compound, symmetry, system, functional, volume [Å³ per atom], experiment
L10 FePt, P4/mmm, +3% uniaxial strain along [100], optB88-vdW, 14, unstrained FePt (P4/mmm): volume = 13.70 Å³/atom (diffraction)